First-principles data

monoclinic C<sub>5</sub>SiTa<sub>4</sub>Zr<sub>2</sub> (No. 6) by optB88-vdW → density of states within about 0.4 eV of the Fermi level 0.313 states/eV per atom
Sc3Ni7B2 (C2/m), neutral Ni vacancy (12-fold site), 36-atom cell by DFT-LDA → density of states within about 0.4 eV of the Fermi level 0.621 states/eV per atom
tetragonal AgLa<sub>2</sub>PdSb<sub>4</sub> (No. 115), cadmium dopant on a palladium site, site fraction 1/4 by DFT (PBEsol) → density of states within about 0.4 eV of the Fermi level 0.426 states/eV per atom
Sc4Ge2O (I4/mmm) by DFT (PBEsol) → density of states within about 0.4 eV of the Fermi level 0.769 states/eV per atom
Heusler Co<sub>2</sub>MnSi by HSE06 hybrid DFT → density of states within about 0.4 eV of the Fermi level 0.271 states/eV per atom, spin polarisation near the Fermi level 29.16 %, largest spin moment on one atom 3.468 μB [expt.: ordered moment 3.57 μB (Heusler, for Mn)]
orthorhombic CoGe<sub>4</sub>Ni (No. 69), tin dopant on a germanium site, site fraction 1/16 by DFT (PBEsol) → density of states within about 0.4 eV of the Fermi level 0.404 states/eV per atom
PtMn (P4/mmm) by OFR2 → density of states within about 0.4 eV of the Fermi level 0.436 states/eV per atom, largest spin moment on one atom 3.827 μB [expt.: ordered moment 4.3 μB (powder, for Mn, 295 K, neutron diffraction)]
trigonal N<sub>3</sub>Nb<sub>2</sub>Ta (No. 164), carbon dopant on a nitrogen site (site 4 of 4), site fraction 1/24 by r2SCAN meta-GGA → density of states within about 0.4 eV of the Fermi level 0.209 states/eV per atom
Ni3Au4 (I4/mmm), neutral Ni vacancy (13-fold site), 35-atom cell by r2SCAN meta-GGA → density of states within about 0.4 eV of the Fermi level 0.799 states/eV per atom, spin polarisation near the Fermi level -61.36 %, net spin moment of the cell 9.04 μB, largest spin moment on one atom 0.757 μB
orthorhombic AlIr<sub>5</sub> (No. 65) by optB88-vdW → density of states within about 0.4 eV of the Fermi level 0.868 states/eV per atom
tetragonal Ag<sub>3</sub>Ca<sub>4</sub>Mg (No. 123), neutral interstitial oxygen atom, periodic cell with 32 atoms by r2SCAN+D3(BJ)-ATM → density of states within about 0.4 eV of the Fermi level 0.656 states/eV per atom
monoclinic Al<sub>2</sub>CFe<sub>2</sub>La<sub>2</sub> (No. 12), lutetium dopant on a lanthanum site, site fraction 1/8 by DFT (PBEsol) → density of states within about 0.4 eV of the Fermi level 0.755 states/eV per atom
tetragonal AsPt<sub>5</sub>Y (No. 123), neutral antisite platinum on the arsenic sublattice, periodic cell with 28 atoms by DFT-LDA → density of states within about 0.4 eV of the Fermi level 0.399 states/eV per atom
trigonal NbS<sub>8</sub>Ta<sub>2</sub>W (No. 156), vanadium dopant on a tantalum site (site 2 of 2), site fraction 1/6 by rVV10 → density of states within about 0.4 eV of the Fermi level 0.456 states/eV per atom, spin polarisation near the Fermi level -5.31 %, net spin moment of the cell 2.505 μB, largest spin moment on one atom 1.213 μB
monoclinic S<sub>8</sub>Sn<sub>3</sub>Ta (No. 12) by DFT-LDA → density of states within about 0.4 eV of the Fermi level 0.182 states/eV per atom
trigonal indium antimony telluride (In<sub>3</sub>SbTe<sub>2</sub>) (No. 164), selenium dopant on a tellurium site, site fraction 1/8 by HSE06 hybrid DFT → density of states within about 0.4 eV of the Fermi level 0.281 states/eV per atom